DFT results

We ran DFT-r2SCAN on Ba3 Ge2 Pb7 (space group #12) (remark: doubtful) and found that its average DOS within approximately ±0.4 eV of the Fermi level is 0.439 states/eV per atom. We ran DFT-PBEsol on a neutral Cr vacancy in CrFe2Al (space group Fm-3m) (32-atom cell) (remark: doubtful) and found that its average DOS within approximately ±0.4 eV of the Fermi level is 0.898 states/eV per atom. We ran DFT-PBEsol on a neutral Fe-on-Lu antisite in LuFeGaO4 (space group R3m) (28-atom cell) (remark: doubtful) and found that its average DOS within approximately ±0.4 eV of the Fermi level is 0.433 states/eV per atom and its spin polarization near the Fermi level is -98.19 %. We ran DFT-PBE on C1 Ge1 Si2 (space group #25) and found that its average DOS within approximately ±0.4 eV of the Fermi level is 0.113 states/eV per atom. We ran DFT (LDA) on the neutral point defect V_C (site 1 of 3) in C6 Mo1 Si2 Ti3 (space group #5) (36 atoms per supercell) and found that its average DOS within approximately ±0.4 eV of the Fermi level is 0.482 states/eV per atom. Experiment gives MnAlGe (P4/nmm) an ordered moment of 1.4 μB (powder, for Mn, neutron diffraction). When Cu2Sb-type MnAlGe is calculated with DFT (LDA), the average DOS within approximately ±0.4 eV of the Fermi level is 0.596 states/eV per atom, the spin polarization near the Fermi level is -29.63 % and the highest spin moment of any atom is 1.921 μ_B. We ran DFT-PBEsol on the point defect Sn_Sb in ordered In0.5Al0.5As0.5Sb0.5 (space group #156) (sublattice concentration 1/9) and found that its average DOS within approximately ±0.4 eV of the Fermi level is 0.116 states/eV per atom. We ran vdW-DF on γ-MoC (space group P-6m2) and found that its average DOS within approximately ±0.4 eV of the Fermi level is 0.224 states/eV per atom. We ran BLYP on Ir1 O8 Ru3 (space group #10) and found that its average DOS within approximately ±0.4 eV of the Fermi level is 0.531 states/eV per atom. When the point defect Sb_Ru in O2 Ru1 (space group #141) (Sb doping level: 25%) is calculated with WC, the average DOS within approximately ±0.4 eV of the Fermi level is 0.591 states/eV per atom. We ran SCAN on B2 C2 Y1 (space group #12) and found that its average DOS within approximately ±0.4 eV of the Fermi level is 0.165 states/eV per atom. We ran DFT-r2SCAN on the point defect Ga_Si (next to 2 Nb, 5 Si and 3 W) in Nb1 Si4 W1 (space group #12) (Ga doping level: 12.5%) and found that its average DOS within approximately ±0.4 eV of the Fermi level is 0.284 states/eV per atom. We ran SCAN on C3 Si4 Sn5 (space group #8) (remark: doubtful) and found that its average DOS within approximately ±0.4 eV of the Fermi level is 0.255 states/eV per atom. We ran DFT-PBEsol on LiNbO3-type MnSnO3 (remark: doubtful) and found that its average DOS within approximately ±0.4 eV of the Fermi level is 0.095 states/eV per atom. We ran DFT-r2SCAN on Cu5 Ir1 Mo1 W1 (space group #38) and found that its average DOS within approximately ±0.4 eV of the Fermi level is 0.638 states/eV per atom. We ran DFT-PBE on W2MoN3 (space group P3m1) and found that its average DOS within approximately ±0.4 eV of the Fermi level is 0.689 states/eV per atom. When As substituting for Sn (site 1 of 2) in GeSi2C2Sn (space group P3m1) (25% As) is calculated with DFT-PBEsol, the average DOS within approximately ±0.4 eV of the Fermi level is 0.151 states/eV per atom. When Al1 Cd1 Hg1 Pd1 (space group #6) is calculated with DFT-PBE, the average DOS within approximately ±0.4 eV of the Fermi level is 0.327 states/eV per atom. We ran DFT-r2SCAN on Ta4NbC5 (space group R-3m) and found that its average DOS within approximately ±0.4 eV of the Fermi level is 0.302 states/eV per atom. We ran DFT-PBE on the neutral point defect V_C (site 1 of 5) in Al4 C5 Hf1 Zr1 (space group #160) (33 atoms per supercell) and found that its average DOS within approximately ±0.4 eV of the Fermi level is 0.151 states/eV per atom. We ran DFT-PBE on the neutral point defect In_Sb (site 1 of 2) in In3 P1 Sb2 (space group #156) (24 atoms per supercell) and found that its average DOS within approximately ±0.4 eV of the Fermi level is 0.184 states/eV per atom. When Sr4Pt3AuAs4 (space group Pmm2) is calculated with DFT-PBEsol (remark: doubtful), the average DOS within approximately ±0.4 eV of the Fermi level is 0.429 states/eV per atom. When the neutral point defect V_N in C1 Hf1 N1 Zr1 (space group #156) (36 atoms per supercell) is calculated with DFT-PBE, the average DOS within approximately ±0.4 eV of the Fermi level is 0.297 states/eV per atom. We ran DFT-r2SCAN on ordered MoGe0.5Si1.5 (space group #38) and found that its average DOS within approximately ±0.4 eV of the Fermi level is 0.110 states/eV per atom. We ran DFT (LDA) on S substituting for N in HfNbCN (space group R3m) (1 in 7) and found that its average DOS within approximately ±0.4 eV of the Fermi level is 0.321 states/eV per atom. When Cl substituting for Se in WVS3Se (space group P3m1) (25% Cl) is calculated with DFT-PBEsol, the average DOS within approximately ±0.4 eV of the Fermi level is 0.326 states/eV per atom. When the point defect In_Si (site 2 of 4) in ordered Si1.5Ge0.5C (space group #25) (sublattice concentration 1/12) is calculated with TPSS, the average DOS within approximately ±0.4 eV of the Fermi level is 0.113 states/eV per atom. We ran DFT-PBEsol on the neutral point defect V_Mn in Cs1 Mn2 P2 (space group #139) (25 atoms per supercell) and found that its average DOS within approximately ±0.4 eV of the Fermi level is 0.629 states/eV per atom, its spin polarization near the Fermi level is -45.57 %, its total spin magnetic moment of the cell is 16.08 μ_B and its highest spin moment of any atom is 1.728 μ_B. We ran DFT-PBE on a neutral N vacancy (next to 3 Ti and 3 Zr) in CrTiZrN3 (space group P3m1) (24-atom cell) and found that its average DOS within approximately ±0.4 eV of the Fermi level is 0.415 states/eV per atom, its spin polarization near the Fermi level is -1.57 %, its total spin magnetic moment of the cell is 8.768 μ_B and its highest spin moment of any atom is 2.348 μ_B. When Ni5 Pt3 Si8 (space group #6) is calculated with DFT-PBE, the average DOS within approximately ±0.4 eV of the Fermi level is 0.308 states/eV per atom. We ran DFT-PBE on the point defect Ni_Rh (4-fold site) in As4 Mg1 Rh6 (space group #187) (sublattice concentration 1/18) and found that its average DOS within approximately ±0.4 eV of the Fermi level is 0.471 states/eV per atom. When the neutral point defect V_Sr in Bi3 Sr4 (space group #220) (28 atoms per supercell) is calculated with DFT-PBE (remark: doubtful: the average over energy may be far from the value at the Fermi level itself, and can even change the other way), the average DOS within approximately ±0.4 eV of the Fermi level is 0.702 states/eV per atom.